{"formula": "Mg3O4Sn", "sg": "R-3m", "xc": "MS-PBEl", "remark": "doubtful: it includes the strain energy of another functional's geometry", "E_form [eV/atom]": -2.10}
{"formula": "In3GaAs2Sb2", "sg": "Pmm2", "xc": "PET-OMat-S (machine-learned potential)", "Debye temperature (elastic) [K]": 213.9}
{"formula": "Hg3I3P", "sg": "Pm", "case": "at the lattice parameters of Hg3AsI3", "xc": "r²SCAN", "electron effective mass m* [mₑ]": 0.11}
{"formula": "B1 PbS", "expt.": "volume = 25.86 Å³/atom (120 K, diffraction)", "xc": "LDA", "cell volume per atom [Å³ per atom]": 24.5}
{"formula": "Fe7Ni", "sg": "Fm-3m", "xc": "PBEsol", "remark": "not the ground state; doubtful", "theoretical band gap E_g [eV]": 0.00}
{"formula": "ordered Ge1.75Si0.25C", "sg": "P3m1", "xc": "SCAN+rVV10", "near-Fermi-level density of states (DOS, window half-width ≈ 0.4 eV) [states/eV per atom]": 0.162}
{"formula": "Mg2PbSeTe2", "sg": "P3m1", "xc": "SevenNet-0 (machine-learned potential)", "cell volume per atom [Å³ per atom]": 35.2}
{"formula": "TiMnSe8", "sg": "P422", "xc": "r²SCAN", "cell volume per atom [Å³ per atom]": 21.5}
{"formula": "CMn2Sc2Si2", "sg": "C2/m", "case": "FM state", "xc": "PBEsol", "total magnetic moment per atom [Bohr magnetons per atom]": 0.23}
{"formula": "tetragonal HfO3Sr", "case": "[110] axis strained uniaxially by +0.75%", "xc": "LDA", "cell volume per atom [Å³ per atom]": 13.2}
{"formula": "Bi2Se2Te", "sg": "R3m", "expt.": "Bi2Se2Te (R-3m): volume = 29.43 Å³/atom (diffraction)", "xc": "r²SCAN+D3(BJ)", "cell volume per atom [Å³ per atom]": 30.8}
{"formula": "Cs3RbOI2", "sg": "Immm", "xc": "HLE16", "theoretical direct gap E_g,dir [eV]": 2.461}